Computed values

Ag (Im-3m) by HSE06 => calculated energy gap 0.00 eV; vs expt.: Ag (Fm-3m): band gap 0 eV (a metal, no gap)